Computed values

Ta8CuAuAlGa [P422, no. 89] by PBEsol -> mean atomic volume 16.7 Å^3/atom
rock-salt GaN by PBEsol -> mean atomic volume 9.4 Å^3/atom [measured: GaN (P63mc): volume 11.52 Å³/atom (diffraction)]
AgCu2Al [Pmmn, no. 59] by r2SCAN+SOC -> mean atomic volume 13.6 Å^3/atom
La6C2BiSb [Fm-3m, no. 225] by PBEsol -> mean atomic volume 27.1 Å^3/atom
Cd8Te3Se4S [Cm] by r²SCAN -> mean atomic volume 30.7 Å^3/atom
Rh2NiInC [P4/mmm] by PET-OMat-S (machine-learned potential) -> mean atomic volume 13.2 Å^3/atom
CoPS [Pca21] by SevenNet-0 (machine-learned potential) -> mean atomic volume 13.4 Å^3/atom
In3Al2As3Sb2 [Imm2, no. 44] by PET-MAD-S 1.6+D3(BJ) (machine-learned potential) -> mean atomic volume 28.2 Å^3/atom
Cs2PdSe2 [Immm, no. 71] by HSEsol -> mean atomic volume 31.2 Å^3/atom
ZnPb3S3Se [Amm2] by SevenNet-0 (machine-learned potential) -> mean atomic volume 25.8 Å^3/atom
Nb12CuPb3 [Fm-3, no. 202] by PBEsol -> mean atomic volume 18.1 Å^3/atom
CoRh3Pt2Al8 [Cm] by SevenNet-l3i5 (machine-learned potential) -> mean atomic volume 14.7 Å^3/atom